Simulation summary

Q: What does rev-vdW-DF2 give for trigonal SnNbMoSe₆ [#156] (at p = 8 GPa)?
A: The a is 3.466 Å, the lattice parameter c is 17.18 Å, the ρ_calc is 7.257 g/cm^3, the average nearest-neighbor distance is 2.592 Å, the shortest Sn–X distance (X in the first shell) is 2.630 Å and the distance from tin to the furthest atom in its first coordination sphere is 2.637 Å.

Task: estimate the DFT (PBE) result for SiGe3O8 [Immm].
Answer: a 5.710 Å, length of lattice vector b 6.244 Å, lattice parameter c 6.267 Å, ρ_calc 5.559 g/cm^3, average nearest-neighbor distance 1.846 Å and shortest O–X distance (X in the first shell) 1.797 Å

Task: estimate the PBE+D3(BJ) result for trigonal Ta₄MoS₈ [#164].
Answer: a 3.280 Å, lattice parameter c 24.01 Å, ρ_calc 7.992 g/cm^3, average nearest-neighbor distance 2.463 Å, shortest Ta–X distance (X in the first shell) 2.457 Å and distance from tantalum to the furthest atom in its first coordination sphere 2.475 Å

Q: What does DFT (PBEsol) give for LiNO3 [R-3c] (+0.75% uniaxial strain along [11-20])?
A: The a is 4.690 Å, the lattice parameter c is 14.87 Å, the ρ_calc is 2.413 g/cm^3, the average nearest-neighbor distance is 1.434 Å, the shortest O–X distance (X in the first shell) is 1.260 Å and the distance from oxygen to the furthest atom in its first coordination sphere is 1.261 Å.
Experimentally, unstrained LiNO3 (R-3c) has a = 4.692, c = 15.215 Å (single crystal, single-crystal X-ray diffraction). Experimentally, unstrained LiNO3 (hexagonal, R-3c) has a density of 2.38 g/cm³.

Q: What does DFT (PBEsol) give for tetragonal Be₁₂V [#139] ((001) plane strained biaxially by +1%)?
A: The a is 7.291 Å, the lattice parameter c is 4.137 Å, the ρ_calc is 2.403 g/cm^3, the average nearest-neighbor distance is 2.161 Å, the shortest V–X distance (X in the first shell) is 2.544 Å and the distance from vanadium to the furthest atom in its first coordination sphere is 2.777 Å.
Experimentally, unstrained Be12V (I4/mmm) has a = 7.266 Å. Experimentally, unstrained Be12V (I4/mmm) has a density of 2.35 g/cm³.

Task: estimate the DFT (PBE) result for tetragonal Gd₂CoGa₄Al₄ [#123].
Answer: a 4.255 Å, lattice parameter c 11.15 Å, ρ_calc 6.251 g/cm^3, average nearest-neighbor distance 2.755 Å, shortest Co–X distance (X in the first shell) 2.491 Å and distance from cobalt to the furthest atom in its first coordination sphere 2.491 Å

Task: estimate the DFT (PBEsol) result for orthorhombic ordered Mg₀.₅Zn₀.₅O [#31] ((001) plane strained biaxially by -1%).
Answer: a 3.236 Å, length of lattice vector b 5.551 Å, lattice parameter c 5.230 Å, ρ_calc 4.302 g/cm^3, average nearest-neighbor distance 1.962 Å and shortest Zn–X distance (X in the first shell) 1.965 Å

Q: What does r2SCAN meta-GGA give for cubic K₂PbCuCl₆ [#225] (at p = 1 GPa)?
A: The a is 10.23 Å, the ρ_calc is 3.487 g/cm^3, the average nearest-neighbor distance is 2.675 Å, the shortest Cu–X distance (X in the first shell) is 2.399 Å, the distance from copper to the furthest atom in its first coordination sphere is 2.399 Å and the (V − V_0)/V_0 is -2.757 %.

Q: What does DFT (PBE) give for rhombohedral MnVO₃ [#148] (at p = 6 GPa)?
A: The a is 4.968 Å, the lattice parameter c is 13.98 Å, the ρ_calc is 5.131 g/cm^3, the average nearest-neighbor distance is 1.910 Å, the shortest Mn–X distance (X in the first shell) is 2.003 Å and the distance from manganese to the furthest atom in its first coordination sphere is 2.162 Å.

Task: estimate the DFT (PBE) result for hexagonal K₅NaSe₃ [#189] (at p = 6 GPa).
Answer: a 8.465 Å, lattice parameter c 4.051 Å, ρ_calc 3.008 g/cm^3, average nearest-neighbor distance 2.944 Å, shortest Na–X distance (X in the first shell) 2.650 Å and distance from sodium to the furthest atom in its first coordination sphere 2.650 Å

Q: What does DFT (PBEsol) give for trigonal ZnCdSeTe [#156]?
A: The a is 4.283 Å, the lattice parameter c is 21.23 Å, the ρ_calc is 5.677 g/cm^3, the average nearest-neighbor distance is 2.572 Å, the shortest Cd–X distance (X in the first shell) is 2.617 Å and the distance from cadmium to the furthest atom in its first coordination sphere is 2.804 Å.

Task: estimate the PBE+U result for orthorhombic Eu₂Rh₃Sn₅ [#36].
Answer: a 4.561 Å, length of lattice vector b 27.07 Å and lattice parameter c 7.300 Å

Q: What does PBE+U give for tetragonal Sr₄WCr₃O₁₂ [#123]?
A: The a is 5.562 Å and the lattice parameter c is 7.970 Å.

Q: What does PBE+U give for monoclinic Mn₂Cr₂Ta₂O₉ [#15]?
A: The a is 9.558 Å, the length of lattice vector b is 5.273 Å, the lattice parameter c is 14.69 Å and the β angle of the conventional unit cell is 95.60 degrees.

Q: What does DFT (PBEsol) give for orthorhombic Ag₅CuSn₂ [#25]?
A: The a is 4.712 Å, the length of lattice vector b is 5.822 Å, the lattice parameter c is 5.099 Å, the ρ_calc is 9.974 g/cm^3, the average nearest-neighbor distance is 2.865 Å and the shortest Ag–X distance (X in the first shell) is 2.835 Å.

Q: What does DFT (PBEsol) give for hexagonal BaHfNi₄Al₆ [#191] (uniaxial strain ∥ [11̄00]: -2%)?
A: The a is 5.205 Å, the lattice parameter c is 7.957 Å, the ρ_calc is 6.247 g/cm^3, the average nearest-neighbor distance is 2.544 Å, the shortest Ni–X distance (X in the first shell) is 2.431 Å and the distance from nickel to the furthest atom in its first coordination sphere is 2.579 Å.

Q: What does PBE+U give for LiFeNbO4 [P4322]?
A: The a is 6.301 Å and the lattice parameter c is 8.338 Å.

Task: estimate the r2SCAN meta-GGA result for Cs2MnTe2 [Ibam] (-1.5% uniaxial strain along [010]).
Answer: a 8.049 Å, length of lattice vector b 15.20 Å, lattice parameter c 7.275 Å, ρ_calc 4.299 g/cm^3, average nearest-neighbor distance 3.220 Å and shortest Mn–X distance (X in the first shell) 2.782 Å
Experiment gives Cs2MnTe2 (Ibam) a = 7.963, b = 15.198, c = 7.139 Å (crystal structure determination, on the paper's own axes).

Q: What does DFT (PBEsol) give for Sr2Hf2SiCl5 [Immm] (+0.5% biaxial strain in the (010) plane)?
A: The a is 3.915 Å, the length of lattice vector b is 7.511 Å, the lattice parameter c is 16.10 Å, the ρ_calc is 5.175 g/cm^3, the average nearest-neighbor distance is 2.669 Å and the shortest Si–X distance (X in the first shell) is 2.539 Å.

Task: estimate the r2SCAN meta-GGA result for a sheet of bismuth sulphide.
Answer: a 4.013 Å, length of lattice vector b 9.345 Å, average nearest-neighbor distance 2.624 Å, thickness between the outermost atoms 6.348 Å, shortest Bi–X distance (X in the first shell) 2.591 Å and distance from bismuth to the furthest atom in its first coordination sphere 3.110 Å

Q: What does r2SCAN meta-GGA give for orthorhombic indium orthophosphate [#62]?
A: The a is 8.926 Å, the length of lattice vector b is 6.927 Å, the lattice parameter c is 4.827 Å, the ρ_calc is 4.669 g/cm^3 and the average nearest-neighbor distance is 1.621 Å.
When InPO4 (orthorhombic, Cmcm) is measured, the density is 4.9 g/cm³ (298 K).

Q: What does r2SCAN meta-GGA give for tetragonal ThPt₂Ge₂ [#129] ((001) plane strained biaxially by +2%)?
A: The a is 4.476 Å, the lattice parameter c is 9.671 Å, the ρ_calc is 13.15 g/cm^3, the average nearest-neighbor distance is 2.648 Å, the shortest Pt–X distance (X in the first shell) is 2.455 Å and the distance from platinum to the furthest atom in its first coordination sphere is 2.565 Å.

Q: What does DFT (PBE) give for B2 IrAl [Pm-3m] (at 2 GPa)?
A: The a is 3.007 Å, the ρ_calc is 13.38 g/cm^3, the average nearest-neighbor distance is 2.604 Å, the shortest Ir–X distance (X in the first shell) is 2.604 Å, the distance from iridium to the furthest atom in its first coordination sphere is 2.604 Å and the (V − V_0)/V_0 is -0.845 %.
As measured, IrAl (CsCl type, Pm-3m) at ambient pressure has a = 2.983 Å. As measured, IrAl (Pm-3m) at ambient pressure has a density of 13.709 g/cm³ (X-ray).

Task: estimate the PBE+U result for hexagonal LuSc₂Mn₃O₉ [#185].
Answer: a 5.964 Å and lattice parameter c 11.36 Å